Within GGA-PBEsol, Rb2MoOCl5 (I4mm) (remark: doubtful) is found to have a mean electron mass of 1.68 electron masses.

TiAl3-type Pd3In (uniaxial [100] strain of +3%) was studied in TASK, where its density of states within about 0.2 eV of the Fermi level equals 0.322 states/eV per atom and its mean Fermi velocity equals 7.996 10⁵ m/s.

bcc vanadium (biaxially strained by +1% in the (111) plane) was studied in r²SCAN, where its density of states within about 0.2 eV of the Fermi level equals 1.680 states/eV per atom, its mean Fermi velocity equals 4.116 10⁵ m/s, its energy relative to the unstrained cell equals 0.335 meV/atom and its mean in-plane stress, positive in tension equals 0.227 GPa.

Within GGA-PBEsol, ZnHg4SeTe4 (Imm2) is found to have a volume of 32.1 Å³ per atom.

α-nickel molybdate (C2/m) ((001) plane strained biaxially by +2.4%, remaining dimensions unchanged) was studied in r²SCAN, where its largest spin moment on one atom equals 1.681 μB, its energy relative to the unstrained cell equals 12.14 meV/atom and its mean in-plane stress, positive in tension equals 6.216 GPa. Measurements on unstrained NiMoO4 (C2/m) find an ordered moment of 1.45 μB (for Ni, 1.5 K, neutron powder diffraction).

Within GGA-PBEsol, Sc2SbSe (R-3m) is found to have an elastic Debye temperature of 341.4 K.

Within HSE, NiVSb2 (P6_3/mmc) is found to have an energy of formation of -0.14 eV per atom.

Ga6Al2Se5S3 (P3m1) was studied in PET-MAD-S 1.6+D3(BJ) (machine-learned potential), where its bulk modulus equals 36 GPa.

Mg2CdZnTe4 (Cm) (uniaxial [001] strain of -0.5%) was studied in HSE, where its lattice constant a equals 16.78 Å, its lattice constant b equals 4.531 Å, its lattice constant c equals 7.804 Å, its density equals 4.658 g/cm³, its mean distance to the nearest neighbour equals 2.735 Å and its shortest distance from Te to its first shell of neighbours equals 2.682 Å.

BaMg2Cd3 (P4/mmm) was studied in r²SCAN+rVV10, where its energy of formation equals -0.16 eV per atom.

CsO3I (R3m) was studied in r²SCAN (remark: doubtful), where its mean distance to the nearest neighbour equals 2.094 Å and its lattice constant c equals 8.089 Å. In the lab, CsO3I (R3m) shows c = 8.087 Å.

LiYbSi (P-6m2) was studied in MACE-MPA-0 (machine-learned potential), where its bulk modulus equals 33 GPa.